Simulation summary

Formula & Space group & Case & Functional & Remark & Result & experimental value \\
\hline
ordered Hf₀.₂₅Ti₁.₇₅N₂O & Imm2, #44 & - & MACE-MPA-0 (machine-learned potential) & - & formation energy per atom -2.09 eV atom⁻¹ & - \\
ordered Ba₀.₅Sr₀.₅Co₂O₄ & P3̄1m, #162 & at the lattice parameters of BaSrFe₄O₈ & r2SCAN & - & total magnetic moment per atom 1.14 μ_B/atom & - \\
wurtzite-stannite copper zinc silicon sulfide & - & - & HSE06 & - & a 7.348 Å; b-axis lattice constant 6.474 Å; c-axis length 6.147 Å; crystallographic density D_x 3.962 g cm⁻³; average nearest-neighbor distance 2.202 Å; smallest first-neighbour distance of zinc 2.329 Å & a = 7.437, b = 6.4, c = 6.139 Å (single crystal, 296 K, single-crystal X-ray diffraction, on the paper's own axes), density = 3.94 g/cm³ (orthorhombic wurtz-stannite, observed) \\
Al2Te2S3 & C2/m & on the lattice of Ga2Te2S3 & PBEsol+D3 & doubtful: it relaxed to a cell whose proportions differ from the given one's by over 8% & conduction-band effective mass 0.18 m_0 & - \\